- rock-salt titanium carbide: WC density of states N(E) averaged over approximately E<sub>F</sub> ± 0.2 eV 0.151 states/eV per atom, average Fermi velocity 5.607 10⁵ m/s
- Sc3YIn2Al3N9 (P31m): PBEsol hole effective mass (harmonic mean over directions) 0.773 m0, mixing energy relative to ScInAlN<sub>3</sub> and ScYAlN<sub>3</sub> in the P3m1 structure -14.49 meV per atom
- WMoSe<sub>4</sub> (Cc, no. 9): PBE+D3(BJ) mean spacing of neighbouring layers 6.352 Å
- In<sub>3</sub>PAsSb(010) (Cm, no. 8), 4.4 Å film: SCAN theoretical smallest direct gap 1.757 eV
- rock-salt HfN (Fm-3m): LDA cell volume per atom 11.2 A^3/atom [lab value: volume 11.53 Å³/atom (diffraction)]
- Sn<sub>2</sub>PbSiGe<sub>4</sub> (Pm, no. 6), Bi-on-Sn substitution (Bi<sub>Sn</sub>) (next to 4 Ge), 25% Bi: r2SCAN lattice parameter along the a axis 7.072 Å, lattice constant b 4.309 Å, cell parameter along the c axis 7.385 Å, average distance from the impurity site to the 4 nearest atoms 2.766 Å, per-atom volume change ΔV/V<sub>0</sub> 2.326 %
- Rb2LiRhCl6 (P-3m1), (10-10) surface, 11.9 Å film: PBEsol theoretical smallest direct gap 1.690 eV
- AlCu(10-10) (R-3m, no. 166), 4.8 Å film: PBEsol ⟨d<sub>NN</sub>⟩ 2.464 Å, vertical distance between the film's topmost and bottommost nuclei 3.969 Å, minimum interatomic distance 2.453 Å
- InGaS<sub>2</sub> (R3m, no. 160), nanosheet, 1 layer: HSE06@PBE theoretical energy band gap 2.86 eV
- alpha-Ga2O3 (R-3c): PBEsol cell volume per atom 9.7 A^3/atom [lab value: Ga2O3 (C2/m): volume 10.44 Å³/atom (273 K, diffraction)]
- Pt2Mo-type VNi<sub>2</sub> (Immm, no. 71): PBEsol cell volume per atom 11.0 A^3/atom [lab value: volume 11.57 Å³/atom (diffraction)]
- Pt (Fm-3m), neutral Pt vacancy, 27-atom cell: PBEsol average outward movement of the atoms coordinating the defect site -0.060 Å, maximum host-atom displacement 0.060 Å